DFT results

| compound | symmetry | case | theory | remark | volume [Å³ per atom] | experiment |
|---|---|---|---|---|---|---|
| Ca4PAsI2 | P2/m, monoclinic | - | LDA | - | 27.9 | - |
| LiYTe2 | I41/amd, tetragonal | - | PET-OMat-S (machine-learned potential) | - | 29.0 | - |
| RbAu3Si | R3m | - | LDA | - | 22.2 | - |
| InGa6P7 | R3m, rhombohedral | at a pressure of 6 GPa | optB88-vdW | - | 20.4 | - |
| InGeCrF6 | P3, trigonal | uniaxial [11-20] strain of +1.5% | rVV10 | - | 16.4 | - |
| Mo3C2 | R-3c | - | HSE06 | - | 11.4 | - |
| Ru4RhAg | P-6m2, hexagonal | - | PBEsol | - | 13.9 | - |
| Sc2Co5IrB4 | Cmmm, orthorhombic | - | PET-OMat-S (machine-learned potential) | - | 10.8 | - |
| C49 HfGe2 | - | -3% biaxial strain parallel to (010) | MACE-MPA-0 (machine-learned potential) | - | 17.3 | unstrained HfGe2 (Cmcm): volume 18.03 Å³/atom (diffraction) |
| V3Cu5 | Amm2 | - | r2SCAN | doubtful | 12.5 | - |
| TlGaSSe | C2/m | - | rVV10 | - | 25.9 | - |
| YRh2NiB | P4/mmm | -1% uniaxial strain along [100] | r2SCAN | - | 13.8 | - |